DFT results

crystal	symmetry	case	functional	volume [Å³/atom]	experimental value
fct CoPt	-	-	PBE	13.5	volume 13.34 Å³/atom (diffraction)
hexagonal-diamond germanium	-	-	PET-OMat-S (machine-learned potential)	24.0	Ge (Fd-3m): volume 22.64 Å³/atom (298 K, diffraction)
LaSc2AlO6	Pmn2_1	-	PBEsol	11.8	-
Sn4SiGe3	P3m1	(0001) biaxial strain, ε = -1.5%	GFN1-xTB (tight binding)	27.8	-
Sn2SSe	R-3m	(10-10) biaxial strain, ε = -2%	PBE	25.8	-
high quartz (silica)	-	(11-20) biaxial strain, ε = -1.2%	Vashishta (force field)	13.1	unstrained SiO2 (P6222): volume 13.23 Å³/atom (diffraction)
ZnSnO2	P4mm	-	LDA	16.1	-
Pb5GeSi2	Cm	-	PBE	34.6	-
hP12-tungsten diboride	P6_3/mmc	(10-10) biaxial strain, ε = -1%	PBE	9.1	unstrained WB2 (P63/mmc): volume 8.91 Å³/atom (diffraction)
TaNbN2	C2/m	-	r2SCAN	10.8	-
W3Mo5N8	C2/m	uniaxial strain ε = -2% along [001]	PBEsol	9.7	-
FeCo2S4	C2/m	-	PBE	14.0	-
Pt2PdIrSi4	Pm	-	PBEsol	14.6	-
CoAl5	R-3c	-	PET-OMat-S (machine-learned potential)	14.6	-
HfTiSi2	Pmc2_1	(001) biaxial strain, ε = +2%	PBE	16.5	-
MnFeCo3Ni3	R-3m	(0001) biaxial strain, ε = +1.6%	MEAM (force field)	11.5	-